Simulation summary

cubic MnRh2Ga (Fm-3m); LDA; net moment: 1.0 μB/atom
trigonal Li2IrBr6 (P-31m); r2SCAN+D3(BJ); net moment: 0.1 μB/atom
cubic Ba2CaRuO6 (Fm-3m); LDA (VWN) (remark: not the ground state); net moment: 0.2 μB/atom
tetragonal Zr2Ti2CrN5 (I4/mmm), (110) surface, film 6.6 angstroms in thickness; r2SCAN+rVV10; net moment: 0.3 μB/atom
tetragonal NiAu (P4/nmm), (001) surface, film 13.9 angstroms in thickness; optPBE-vdW; net moment: 0.2 μB/atom
Ni2AuGa, thin (100)-oriented layer, ca. 9 Å thick, in the ordered crystal's own setting, outermost Ni sites occupied by Co; HSE06; net moment: 0.5 μB/atom
tetragonal Ti3Fe4Ga (P4/mmm), (110) surface, film 4.1 angstroms in thickness; r²SCAN (remark: doubtful); net moment: 0.6 μB/atom
triclinic CoPt2Cu4 (P1); optB88-vdW; net moment: 0.3 μB/atom
orthorhombic FeIr3Zn2 (Cmmm); HSE06; net moment: 0.7 μB/atom
hexagonal potassium hexafluorouranate(IV) (K2UF6) (P-62m), (10-10) surface, film 5.7 angstroms in thickness; r²SCAN; net moment: 0.2 μB/atom
SrCo2Ga2 (I4/mmm), (100) surface, 4.1 Å film; HSE06; net moment: 0.7 μB/atom
rhombohedral CoPd (R-3m), (0001) surface, film 8.4 angstroms in thickness; GAM; net moment: 1.1 μB/atom
cubic NaRhF6 (Fm-3m), (001) surface, film 4.2 angstroms in thickness; LDA; net moment: 0.2 μB/atom
tetragonal VRu2Si (P42/mmc); r²SCAN; net moment: 0.2 μB/atom
rhombohedral Mn3C2 (R-3c), (0001) surface, film 8.8 angstroms in thickness; MS0; net moment: 1.5 μB/atom
Mn3Cu4Ge2, thin (10-10)-oriented layer, ca. 12 Å thick, in the ordered crystal's own setting, outermost Cu sites occupied by Au; r²SCAN; net moment: 1.2 μB/atom
Ti2In5, thin (100)-oriented layer, ~10 Å thick, outermost In replaced by Ga; HSE12s; net moment: 0.4 μB/atom
orthorhombic diiron phosphide (Fe2P) (Pnma); rMS-RPBEl; net moment: 0.5 μB/atom; vs observed: Fe2P (hexagonal Fe2P type, P-62m): saturation moment per atom 0.9567 μB (magnetisation)
Co2PtNi3Al6, thin (100)-oriented layer, approximately 12 Å in thickness, {102}-oriented with respect to the parent tetragonal axes; HSE06; net moment: 0.2 μB/atom
trigonal PbMn2O6 (P-31m), (11-20) surface, film 9.8 angstroms in thickness; LDA (remark: not the ground state); net moment: 0.4 μB/atom
tetragonal TiMnPd6Zn8 (I4/mmm); r²SCAN (remark: doubtful); net moment: 0.2 μB/atom
hexagonal FeNiGe (P-62m); r²SCAN; net moment: 0.9 μB/atom
Zr6CuAs2, (10-10) film, about 13 Å thick (on the ordered crystal's own axes), with Ti for the outermost Zr; r²SCAN; net moment: 0.3 μB/atom
tetragonal Mn3Fe4 (I4/mmm), (101) surface, film 8.2 angstroms in thickness; PBEsol; net moment: 2.1 μB/atom
Ti4CrAlN2 (P-6m2), (11-20) surface, 7.3 Å film; r²SCAN (remark: doubtful); net moment: 0.2 μB/atom
cubic TiCoNiGa (F-43m); HSE06; net moment: 0.5 μB/atom
tetragonal YMn2GeSi (I4mm), (100) surface, film 7.7 angstroms in thickness; LDA; net moment: 0.7 μB/atom
rhombohedral RuNi2Cu (R3m), (11-20) surface, film 6.4 angstroms in thickness; GAM (remark: doubtful); net moment: 0.6 μB/atom
Co2Pt2Cu (Imm2); HSE06; net moment: 0.9 μB/atom
YCo2Zn (R3m), (11-20) surface, 6.0 Å film; PBEsol; net moment: 0.6 μB/atom
double perovskite La2CoPtO6, (010) surface, film 5.8 angstroms in thickness; optB88-vdW; net moment: 0.3 μB/atom
tetragonal dysprosium vanadate (DyVO4) (I41/amd); HSEsol; net moment: 0.8 μB/atom